formula & symmetry & system & observed & functional & remark & result \\
\hline
Cs2Cd2AsI3 & P-4m2 & As vacancy & - & the study of a defect in DD-RSH-CAM (on r²SCAN+rVV10's structures) & - & defect's donor level by DD-RSH-CAM, below the conduction-band bottom 1.02 eV; defect's acceptor level by DD-RSH-CAM, above the valence-band top 1.87 eV; defect's deepest level by DD-RSH-CAM, from the nearer band edge 1.02 eV \\
Ga2 Pt4 Rh1 & Ibam & (110) surface plane & - & r2SCAN & on (110), O next to Ga and Pt, H to Pt & energy of H2O's fragments side by side in r2SCAN -0.62 eV \\
B1 Cd1 In1 O4 & Pnma & - & - & r2SCAN & - & formation energy -1.99 eV/atom \\
Ta21Se4S3 & Pmm2 & - & - & r2SCAN & - & density 13.43 g/cm³; energy above competing phases 18 meV/atom; cohesive energy 7.10 eV/atom; states at Fermi level 0.61 per eV per atom \\
O4 W1 Zn2 & C2/c & - & - & r²SCAN+U & - & bulk modulus 92 GPa \\
In1 N1 Pd2 Zr3 & Fd-3m & - & - & PBEsol, with faces that a learned potential relaxed and DFT didn't & - & formation energy of a 5 nm particle, from slabs that a learned potential relaxed and DFT didn't -0.789 eV per atom \\
Cs2 Ga7 Te1 & R-3m & - & - & r²SCAN+rVV10 & - & calculated band gap 0.00 eV \\
C6 Pb1 Te4 Tl1 Zr12 & P-6 & - & - & r2SCAN & - & magnetic moment 0.00 μB/atom \\
B2 ScIr & - & (111) surface plane & - & r2SCAN & - & work function 3.79 eV \\
In1 O3 P1 & P2_1 & - & - & G0W0 from r²SCAN & - & calculated band gap by G0W0 4.33 eV \\
AgCuMgSiTe3Se & Pc & - & - & r²SCAN+rVV10 & - & energy above competing phases 61 meV/atom \\
Cs1 Eu2 La3 & P-3m1 & - & - & r²SCAN+rVV10 & - & volume 43.4 Å³/atom \\
Ga2 K1 Na1 O4 & I-4 & - & - & the study of doping limits (r²SCAN, against HSE06's band edges) & - & n-type doping limit below the conduction-band bottom -0.14 eV \\
thortveitite-type In2Si2O7 & - & - & - & r2SCAN & - & magnetic moment 0.00 μB/atom \\
KTa3Si6N12 & P-62m & - & - & r2SCAN & - & magnetic moment 0.00 μB/atom \\
Hf2 In3 Sc3 & P6_3/mcm & - & - & r2SCAN & the magnetic order is undecided & magnetic moment 0.00 μB/atom \\
NiAlO(AsO4) & C2/c & - & - & r²SCAN+U & the magnetic order is undecided & largest atomic moment 1.69 μB; magnetisation 0.00 T; lead of parallel spins over the best other order 0.0 meV per magnetic atom \\
Ag2 Be1 S4 Sn1 & I-42m & (001) surface plane & - & r2SCAN & - & surface energy 0.53 J/m2 \\
Ag1 At1 Cd26 Se26 & F-43m & - & - & HSEsol & - & calculated band gap 1.15 eV \\
I12 Mg7 Te1 & R-3 & - & - & r²SCAN+rVV10 & - & formation energy -1.16 eV/atom \\
Al3 Sc2 W1 & Cmcm & (112) surface plane & - & r2SCAN & - & work function 3.61 eV \\
Ga2 Pt3 Zn1 & P4/mmm & - & - & r2SCAN & - & density 15.01 g/cm³; energy above competing phases 129 meV/atom; cohesive energy 4.59 eV/atom; states at Fermi level 0.36 per eV per atom \\
C4 Hf6 Sn3 & P6_3/mmc & - & - & r2SCAN & - & magnetic moment 0.00 μB/atom \\
cubic Laves phase LaNi2 & - & - & volume 16.56 Å³/atom (diffraction) & r2SCAN & - & volume 16.3 Å³/atom \\